SnSi3CGe3 (R3m) by GFN1-xTB (tight binding) → V/N 21 Å^3/atom
monoclinic K₂Ba₂GaBO₆ (No. 8) by SevenNet-0 (machine-learned potential) → V/N 18 Å^3/atom
trigonal AuAs (No. 164) by r2SCAN → V/N 22 Å^3/atom
tetragonal ZrTaSi (No. 129) by PBEsol → V/N 18 Å^3/atom
orthorhombic KBeBr₃ (No. 36) by HSE06 → V/N 33 Å^3/atom
InSbSe3 (Cm) by r²SCAN+D3(BJ) → V/N 26 Å^3/atom
orthorhombic MoP₂ (No. 36), biaxially strained by +1% in the (100) plane by HSE06 → V/N 15 Å^3/atom
tetragonal Cs₂Mg₂PBi (No. 99) by r2SCAN → V/N 34 Å^3/atom
orthorhombic SrCu₂GaSn (No. 44) by PBEsol → V/N 20 Å^3/atom
trigonal HfV₂Rh₉ (No. 164), biaxially strained by +0.8% in the (0001) plane by PBEsol → V/N 14 Å^3/atom
orthorhombic CsPSSe₂ (No. 71), -1.6% strain applied along the [100] axis by HSE06 → V/N 35 Å^3/atom
rhombohedral PdInO₂ (No. 166) by PBEsol → V/N 14 Å^3/atom
CuScCl4 (I-4) by PET-OMat-S (machine-learned potential) → V/N 30 Å^3/atom
tetragonal Mg₄IrCu₃ (No. 123) by LDA → V/N 14 Å^3/atom
NiSi2 (Fm-3m), -2.25% biaxial strain in the (110) plane by r2SCAN → V/N 13 Å^3/atom [experiment: unstrained NiSi2 (Fm-3m): volume 13.17 Å³/atom (diffraction)]
γ-MoC (No. 187), biaxially strained by +2% in the (101̄0) plane by HSE06 → V/N 10 Å^3/atom
monoclinic Sn₅GeSi₃C (No. 8), biaxially strained by -4.5% in the (001) plane by PET-OMat-S (machine-learned potential) → V/N 24 Å^3/atom
B2 CoAl (Pm-3m), +2% biaxial strain in the (111) plane by HSE06 → V/N 11 Å^3/atom
tetragonal Sc₄HfTiCo₆ (No. 139) by r2SCAN (remark: doubtful) → V/N 15 Å^3/atom
c-Zr₃N₄, biaxially strained by +1% in the (110) plane by AM05 → V/N 11 Å^3/atom [experiment: unstrained Zr3N4 (I-43d): volume 10.94 Å³/atom (diffraction)]
triclinic CsSnTeS₂ (No. 1) by PBEsol → V/N 35 Å^3/atom
rhombohedral NaZr₂AsTe₂ (No. 166) by LDA → V/N 24 Å^3/atom
orthorhombic SnHfSi₂O₈ (No. 35) by PET-MAD-S 1.6 (machine-learned potential) → V/N 10 Å^3/atom
rhombohedral Al₃B₂NP₄ (No. 160) by HISS → V/N 14 Å^3/atom